DFT results

At the DFT (r2SCAN) level, Ag$_3$Sn (P$\bar{6}$m2, no. 187) (at 10 GPa) shows a D(E) averaged from about 0.2 eV below to about 0.2 eV above E$_F$ of 0.244 states/eV per atom and a Fermi-surface average of v$_F$ of 13.12 10⁵ m/s.

At the rVV10 level, NbMoTe$_4$ (P$\bar{6}$m2, no. 187) (-4.5% uniaxial deformation along [11$\bar{2}$0], cell otherwise fixed) shows a D(E) averaged from about 0.2 eV below to about 0.2 eV above E$_F$ of 0.574 states/eV per atom and a uniaxial stress (tension positive) of -5.028 GPa.

According to WC, ZrTaC$_2$ (P4/mmm, no. 123) has a D(E) averaged from about 0.2 eV below to about 0.2 eV above E$_F$ of 0.290 states/eV per atom and a Fermi-surface average of v$_F$ of 7.335 10⁵ m/s.

At the PBE+SOC level, α-WSi$_2$ (biaxial ε$_∥$ = -2.4%, (001) plane) shows a D(E) averaged from about 0.2 eV below to about 0.2 eV above E$_F$ of 0.107 states/eV per atom.

According to DFT (LDA), ordered Cs$_3$P$_{0.5}$As$_{0.5}$ (P$\bar{6}$m2, no. 187) (remark: doubtful) has a D(E) averaged from about 0.2 eV below to about 0.2 eV above E$_F$ of 0.151 states/eV per atom.

At the PBE+D3(BJ) level, TiPtS$_2$Se$_2$ (P3m1, no. 156) shows a D(E) averaged from about 0.2 eV below to about 0.2 eV above E$_F$ of 0.351 states/eV per atom.

At the WC level, RuNiAl$_2$ (P4/mmm, no. 123) (-1.5% uniaxial deformation along [100], cell otherwise fixed) shows a D(E) averaged from about 0.2 eV below to about 0.2 eV above E$_F$ of 0.356 states/eV per atom, a Fermi-surface average of v$_F$ of 5.276 10⁵ m/s, a strain energy per atom of 2.693 meV per atom and a uniaxial stress (tension positive) of -4.795 GPa.

According to LAK, ZrSnSe4 (Cmmm) (at 4.5 GPa) has a D(E) averaged from about 0.2 eV below to about 0.2 eV above E$_F$ of 0.095 states/eV per atom.

According to SCAN, In$_2$AuSb$_3$ (P$\bar{3}$m1, no. 164) (keeping the In$_2$GaSb$_3$ lattice) has a D(E) averaged from about 0.2 eV below to about 0.2 eV above E$_F$ of 0.519 states/eV per atom.

According to DFT (r2SCAN), BaZrTe$_6$ (Amm2, no. 38) has a D(E) averaged from about 0.2 eV below to about 0.2 eV above E$_F$ of 0.357 states/eV per atom.

At the DFT-PBE level, rock-salt CdTe shows a D(E) averaged from about 0.2 eV below to about 0.2 eV above E$_F$ of 0.444 states/eV per atom and a Fermi-surface average of v$_F$ of 5.296 10⁵ m/s.

According to rev-vdW-DF2, Si5C4Sn (R3m) (at 1.5 GPa) has a D(E) averaged from about 0.2 eV below to about 0.2 eV above E$_F$ of 0.209 states/eV per atom.

At the DFT-PBEsol level, cubic perovskite NiAgF$_3$ (Pm$\bar{3}$m, no. 221) (remark: doubtful) shows a D(E) averaged from about 0.2 eV below to about 0.2 eV above E$_F$ of 0.364 states/eV per atom, a modulus of rigidity (Hill average) of 26.40 GPa, a Hill Young's modulus E$_H$ of 73.32 GPa, an elastic stiffness constant C$_{11}$ of 169.8 GPa, an elastic stiffness constant C$_{12}$ of 79.54 GPa and an elastic stiffness constant C$_{44}$ of 18.15 GPa.

At the vdW-DF-cx level, SnSeTe (P$\bar{3}$m1, no. 164) (keeping the WSeTe lattice) shows a D(E) averaged from about 0.2 eV below to about 0.2 eV above E$_F$ of 0.583 states/eV per atom.

At the DFT-PBE level, InSbTe$_2$ (I4/mcm, no. 140) (keeping the InGaTe$_2$ lattice) (remark: doubtful) shows a D(E) averaged from about 0.2 eV below to about 0.2 eV above E$_F$ of 0.465 states/eV per atom.

According to optB88-vdW, NbMoSe$_2$Te$_2$ (P$\bar{6}$m2, no. 187) has a D(E) averaged from about 0.2 eV below to about 0.2 eV above E$_F$ of 0.656 states/eV per atom.

According to DFT-PBE, B2 WMo (Pm-3m) has a D(E) averaged from about 0.2 eV below to about 0.2 eV above E$_F$ of 0.522 states/eV per atom, a Fermi-surface average of v$_F$ of 6.226 10⁵ m/s, an intraband plasma frequency ω$_p$ (isotropic average) of 7.346 eV and a ρ$_{0λ}$ averaged over transport directions of 7.321 10⁻¹⁶ Ω m².

At the rev-vdW-DF2 level, YZn2 (Fd-3m) (on the lattice of HfZn2) shows a D(E) averaged from about 0.2 eV below to about 0.2 eV above E$_F$ of 0.572 states/eV per atom.

At the DFT-PBE level, an ultrathin sheet of LaI$_2$ (isotropic in-plane strain of +0.8%) shows a D(E) averaged from about 0.2 eV below to about 0.2 eV above E$_F$ of 0.399 states/eV per atom.

According to MS2, PtNi$_3$Si$_4$ (Pm, no. 6) (at 7.5 GPa) has a D(E) averaged from about 0.2 eV below to about 0.2 eV above E$_F$ of 0.249 states/eV per atom.

At the DFT-PBE level, Li4Cd2PbSn (R-3m) shows a D(E) averaged from about 0.2 eV below to about 0.2 eV above E$_F$ of 0.330 states/eV per atom.

At the PW91 level, ordered Ta$_{0.5}$Nb$_{0.5}$W (F$\bar{4}$3m, no. 216) shows a D(E) averaged from about 0.2 eV below to about 0.2 eV above E$_F$ of 0.698 states/eV per atom and a Fermi-surface average of v$_F$ of 6.823 10⁵ m/s.

At the revPBE level, ordered Hf$_{0.2}$Zr$_{0.8}$N (I4/m, no. 87) ((100) in-plane biaxial strain of +3.6%, no out-of-plane cell relaxation) shows a D(E) averaged from about 0.2 eV below to about 0.2 eV above E$_F$ of 0.362 states/eV per atom, a strain energy per atom of 51.17 meV per atom and an average in-plane stress (tensile positive) of 16.97 GPa.

At the DFT-PBE level, WGa$_2$B$_2$ (Imm2, no. 44) (remark: doubtful) shows a D(E) averaged from about 0.2 eV below to about 0.2 eV above E$_F$ of 0.073 states/eV per atom.

At the r²SCAN+rVV10 level, NbSiCSn (R3m, no. 160) shows a D(E) averaged from about 0.2 eV below to about 0.2 eV above E$_F$ of 0.538 states/eV per atom and a Fermi-surface average of v$_F$ of 4.749 10⁵ m/s.

At the DFT-PBE level, Ag (Fm$\bar{3}$m, no. 225) shows a D(E) averaged from about 0.2 eV below to about 0.2 eV above E$_F$ of 0.275 states/eV per atom, a Fermi-surface average of v$_F$ of 13.93 10⁵ m/s, a modulus of rigidity (Hill average) of 27.53 GPa, a Hill Young's modulus E$_H$ of 75.04 GPa, an elastic stiffness constant C$_{11}$ of 110.9 GPa and an elastic stiffness constant C$_{12}$ of 81.27 GPa. Experimentally, it has a shear modulus of 28 GPa (single crystal), a Young's modulus of 81 GPa (fcc, 293 K), a C11 of 124 GPa (single crystal, 300 K) and a C12 of 93.7 GPa (single crystal, 300 K, adiabatic).

According to RPBE, Ni$_3$Ag$_2$CuSn$_2$ (Pm, no. 6) (biaxial ε$_∥$ = +1.5%, (010) plane) has a D(E) averaged from about 0.2 eV below to about 0.2 eV above E$_F$ of 0.495 states/eV per atom.

According to DFT (r2SCAN), Co$_2$HfSi$_2$ (I4/mmm, no. 139) ((001) in-plane biaxial strain of +1.6%, no out-of-plane cell relaxation) has a D(E) averaged from about 0.2 eV below to about 0.2 eV above E$_F$ of 0.492 states/eV per atom.

At the AM05 level, YAg2 (I4/mmm) shows a D(E) averaged from about 0.2 eV below to about 0.2 eV above E$_F$ of 0.428 states/eV per atom and a Fermi-surface average of v$_F$ of 5.577 10⁵ m/s.

At the PBEsol+SOC level, MoCr$_3$ (Cmmm, no. 65) (uniaxial strain ∥ [010]: +3%) shows a D(E) averaged from about 0.2 eV below to about 0.2 eV above E$_F$ of 0.792 states/eV per atom and a Fermi-surface average of v$_F$ of 4.587 10⁵ m/s.

At the WC level, RuSn$_2$ (I4/mcm, no. 140) (at 15 GPa) shows a D(E) averaged from about 0.2 eV below to about 0.2 eV above E$_F$ of 0.581 states/eV per atom.

According to WC, Ru$_3$Pd$_2$Ge$_2$Si$_3$ (Cmmm, no. 65) has a D(E) averaged from about 0.2 eV below to about 0.2 eV above E$_F$ of 0.324 states/eV per atom.